Heusler MnRh2Sn (Fm-3m, #225); r2SCAN0; average volume per atom: 15.2 A^3/atom [expt.: volume = 15.27 Å³/atom (diffraction)]
cubic CNb; PBE+D3; average volume per atom: 11.0 A^3/atom [expt.: volume = 11.16 Å³/atom (diffraction)]
corundum-type Mg4O9Ta2; B3LYP; average volume per atom: 11.0 A^3/atom [expt.: volume = 10.82 Å³/atom (diffraction)]
CdCl2-type I2Ni (R-3m, #166); revPBE+D3 (remark: D3 may have made this false); average volume per atom: 27.0 A^3/atom
CCuNS (Pbca, #61); r2SCAN meta-GGA; average volume per atom: 16.1 A^3/atom [expt.: volume = 16.53 Å³/atom (diffraction)]
CaO6V2 (C2/m, #12); r2SCAN meta-GGA; average volume per atom: 14.2 A^3/atom
CdI2-type Br2Co; GGA-PBEsol; average volume per atom: 23.5 A^3/atom
INa (Fm-3m, #225); PET-OMATPES (a learned potential that was trained on r2SCAN), at its own relaxed structure and not DFT's; average volume per atom: 33.5 A^3/atom [expt.: volume = 33.90 Å³/atom (diffraction)]
Re4Si7 (Cm, #8); revPBE+D3; average volume per atom: 13.3 A^3/atom
Ag5CsTe3 (P42/mnm, #136); optB86b-vdW; average volume per atom: 27.0 A^3/atom [expt.: volume = 27.51 Å³/atom (diffraction)]
α-AsMn (P63/mmc, #194); BLYP; average volume per atom: 17.4 A^3/atom [expt.: AsMn (Pnma): volume = 16.73 Å³/atom (diffraction)]
Cl2CuO2Sr2 (I4/mmm, #139); BLYP; average volume per atom: 20.0 A^3/atom [expt.: volume = 17.63 Å³/atom (diffraction)]
pyrite-type NiSe2 (Pa-3, #205); AM05; average volume per atom: 16.4 A^3/atom [expt.: volume = 17.67 Å³/atom (diffraction)]
C15 Ir2Sc (Fd-3m, #227); vdW-DF2; average volume per atom: 18.1 A^3/atom [expt.: volume = 16.53 Å³/atom (diffraction)]
hcp Cd; MS2; average volume per atom: 20.9 A^3/atom [expt.: volume = 21.59 Å³/atom (diffraction)]
rock-salt YN (Fm-3m); BLYP; average volume per atom: 15.2 A^3/atom [expt.: volume = 14.50 Å³/atom (diffraction)]
hexagonal MnPtGa (P63/mmc); GGA-PBE; average volume per atom: 15.1 A^3/atom [expt.: volume = 15.08 Å³/atom (diffraction)]
FeTe2O5Br (P21/c); HSE06+D3 (remark: D3 may have made this false); average volume per atom: 16.3 A^3/atom [expt.: volume = 16.67 Å³/atom (291 K, diffraction)]
AgBiBr6Cs2 (Fm-3m, #225); revPBE; average volume per atom: 40.3 A^3/atom
santarosaite (B2CuO4); GGA-PBEsol; average volume per atom: 8.8 A^3/atom [expt.: volume = 8.90 Å³/atom (diffraction)]
EuZnGeS4 (Fddd); GGA-PBE; average volume per atom: 23.1 A^3/atom [expt.: volume = 23.04 Å³/atom (296 K, diffraction)]
anatase O2Ti (I41/amd, #141); optB86b-vdW; average volume per atom: 11.4 A^3/atom [expt.: volume = 11.17 Å³/atom (diffraction)]
C15 LaRh2 (Fd-3m, #227); rVV10; average volume per atom: 19.6 A^3/atom [expt.: volume = 18.63 Å³/atom (diffraction)]
cotunnite-type CaH2 (Pnma, #62); PET-OMATPES (a learned potential that was trained on r2SCAN), at its own relaxed structure and not DFT's; average volume per atom: 11.8 A^3/atom [expt.: volume = 12.23 Å³/atom (293 K, diffraction)]